DFT results

Task: estimate the r²SCAN result for Sr2SiO4 (distrontium silicate) in I4/mmm.
Answer: electron effective mass 0.54 m_0

Q: What does PBEsol+SOC give for Ni7Mo in Fm-3m?
A: The DOS near EF (about ±0.2 eV) is 1.350 states/eV per atom, the largest local spin magnetic moment μ_spin is 0.452 μB and the largest absolute orbital contribution to an atom's magnetic moment is 0.052 μB.

Q: What does r²SCAN give for BiCd2Ag3O6 in C2/m?
A: The Debye temperature (elastic) is 226.7 K.

Q: What does PET-OMat-S (machine-learned potential) give for FeYC2 in P4/nmm?
A: The C44 is 67.19 GPa, the VRH Poisson's ratio is 0.276, the longitudinal sound velocity vl (polycrystalline) is 6.833 km s⁻¹, the vt (polycrystal) is 3.803 km s⁻¹ and the Debye temperature (elastic) is 558.6 K.

Q: What does PBEsol give for CoAg2Cu2 in I4/mmm (+2% biaxial strain in the (001) plane, other dimensions held)?
A: The theoretical Eg is 0.00 eV.

Q: What does r2SCAN+D3(BJ) give for 2H-tantalum(IV) selenide (-1.2% uniaxial strain along [1-100])?
A: The c is 12.99 Å, the density ρ is 8.486 g/cm3, the mean nearest-neighbour distance is 2.581 Å, the shortest Se–neighbor distance in the first coordination shell is 2.581 Å, the maximum first-shell Se–neighbour separation r_max is 2.592 Å and the avg. transverse strain εT is 0.263 %.
Experiment gives unstrained TaSe2 (2H, P63/mmc) a density of 8.669 g/cm³. Experiment gives unstrained TaSe2 (P63/mmc) a = 3.437, c = 12.8 Å (powder XRD).

Task: estimate the rVV10 result for C6H5NO2 in P-1 (at 0.5 GPa).
Answer: volume 9.0 Å³/atom
As measured, C6H5NO2 (P-1) at ambient pressure has a volume of 9.83 Å³/atom (293 K, diffraction).

Q: What does AK13 give for ZrMgLiNaSe4 in P2/m (-1.5% uniaxial strain along [100], other dimensions held)?
A: The orientationally averaged effective hole mass (harmonic average) is 0.613 m_0.

Q: What does PET-OMat-S (machine-learned potential) give for ZnPb3S4 in P-43m?
A: The C11 is 46.68 GPa, the C12 is 38.06 GPa and the C44 is -9.82 GPa.

Q: What does r2SCAN+rVV10 give for VHfO4 in I-4m2?
A: The theoretical Eg is 0.00 eV.

Task: estimate the PBEsol result for AlCdZnRh4Ti in P4mm (+1% uniaxial strain along [001]).
Answer: DOS near EF (about ±0.4 eV) 0.289 states/eV per atom, E_strained − E_unstrained 0.596 meV atom⁻¹ and uniaxial normal stress (compression negative) 1.527 GPa

Q: What does vdW-DF3-opt2 give for ZnMg5SSe5 in R3?
A: The electron effective mass is 0.18 m_0.